| compound | space group | case | method | remark | result | expt. |
|---|---|---|---|---|---|---|
| tetragonal perovskite SrNbO3 | No. 140 | - | PBEsol | - | volume 12.9 Å3/atom | SrNbO3 (Pnma): volume 13.07 Å³/atom (diffraction) |
| Ti2TaFe(110) | No. 123 | thickness t = 6.3 Å | HSE06 | doubtful: it includes the strain energy of another functional's geometry | surface energy per unit area 2.52 J/m² | - |
| MgZrNi2 | - | (010) film, approximately 10 Å thick, indexed in the ordered unit cell, with In on the outermost Mg sites | PBEsol | - | average DOS within approximately ±0.2 eV of the Fermi level 0.789 states/eV per atom | - |
| RaCd2Sb2(10-11) | No. 164 | thickness t = 11.1 Å | PBEsol | - | surface energy per unit area 0.31 J/m² | - |
| RhCoPt2(11-20) | No. 166 | thickness t = 5.4 Å | r2SCAN | - | net magnetization 1.15 μB per atom | - |
| AuSnBi2 | No. 129 | Sb_Bi (5-fold site), substitution level 1/16 | vdW-DF2 | - | average DOS within approximately ±0.4 eV of the Fermi level 0.550 states/eV per atom | - |
| Co3GaAl2(110) | No. 123 | thickness t = 4.0 Å | PBEsol | doubtful | net magnetization 0.32 μB per atom | - |
| Ti3Ta3Si4 | No. 5 | neutral Ti_Ta (6-fold site), 30-atom supercell, referenced to the pure elements | PBEsol | doubtful: it relaxed to a cell whose proportions differ from the given one's by over 8% | defect formation enthalpy ΔHf -0.32 eV | - |